Calculated properties

With r2SCAN+rVV10, we obtain for NaSc2PS2 (space group P-3m1) an electron mass in the lightest direction of 0.38 mₑ, an electron mass in the heaviest direction of 0.83 mₑ, an electrons' distance to the next band at their edge of 1.72 eV, an electrons' least distance to the next band, among the states near their edge of 1.55 eV, a distance from the electrons' edge to the other spin's of 0.00 eV and a hole mass in the lightest direction of 0.30 mₑ.
Calculations on VLiS$_{2}$ (space group P-3m1, no. 164) with r²SCAN yield a volume of 15.8 Å³/atom. Experiment gives it a volume of 15.19 Å³/atom (diffraction).
With r²SCAN, we obtain for Zr$_{2}$Sm$_{2}$O$_{7}$ (space group Fd-3m, no. 227) a volume of 13.6 Å³/atom.
With r2SCAN+rVV10, we obtain for MgLuLi$_{4}$P$_{3}$ (space group R3m, no. 160) a bulk modulus of 64 GPa.
With r²SCAN, we obtain for In$_{2}$PdRuMg$_{2}$ (space group P4$_{2}$/nnm, no. 134) a density of 6.51 g/cm³, a cohesive energy of 3.48 eV/atom and a states at Fermi level of 0.172 per eV per atom.
Calculations on MgCa$_{2}$Ge$_{2}$ (space group P4/mbm, no. 127) with r²SCAN yield a formation energy of -0.61 eV/atom.
Calculations on the (001) surface of Zn$_{2}$HgK$_{2}$SiTe$_{6}$ (space group C2/c, no. 15) with r²SCAN yield an ionization potential of 4.71 eV.
With r2SCAN+U, we obtain for Mn$_{2}$HF$_{3}$ (space group P4$_{2}$/m, no. 84) a volume of 12.3 Å³/atom.